crystal  space group  system  method  volume [Å³ per atom]  experiment
hexagonal diamond Sn  P6<sub>3</sub>/mmc  -  DFT (PBE)  37.3  Sn (I41/amd): volume 27.06 Å³/atom (298 K, diffraction)
GeSi5  I-4m2  -2.25% biaxial strain in the (001) plane  Tersoff (force field)  20.0  -
BaB<sub>6</sub>  Pm-3m  -2.4% (110) biaxial strain  PBE+D3(BJ)  10.6  unstrained BaB6 (Pm-3m): volume 11.11 Å³/atom (diffraction)
NaNi<sub>5</sub>O<sub>6</sub>  C2/m  -  PBE+U  9.6  -
Ag<sub>5</sub>CdSn<sub>2</sub>  Pmm2  uniaxial [100] strain of -1%  PET-MAD-S 1.6 (machine-learned potential)  19.4  -
Cd  Fm-3m  -  PBE+SOC  22.2  Cd (P63/mmc): volume 21.59 Å³/atom (diffraction)
Sr<sub>3</sub>Ti<sub>2</sub>SnO<sub>9</sub>  P-3m1  -  DFT (PBE)  12.8  -
GeSi<sub>5</sub>C<sub>6</sub>  P3m1  -4.5% (0001) biaxial strain  DFT (PBEsol)  9.8  -
rock-salt LiCl  Fm-3m  at 4.5 GPa  CHGNet 0.3.0 (machine-learned potential)  15.5  LiCl (Fm-3m) at ambient pressure: volume 17.00 Å³/atom (diffraction)
CdZnS<sub>2</sub>  P3m1  -  DFT (PBE)  22.9  -
GeSiN2O  P21  +2% biaxial strain in the (100) plane  DFT-LDA  13.0  -
HfTiGeSi<sub>3</sub>  C2  -1.6% (010) biaxial strain  DFT (PBE)  15.3  -
CuZnS<sub>2</sub>  P-4m2  -  DFT (PBEsol)  18.0  -
rock salt ScN  -  -  DFT (PBE)  11.5  volume 10.94 Å³/atom (diffraction)
Si-II  -  -  DFT (PBE)  15.4  Si (Fd-3m): volume 20.02 Å³/atom (298 K, diffraction)
Pb<sub>2</sub>HfSnO<sub>6</sub>  P4/mmm  -  DFT (PBEsol)  13.7  -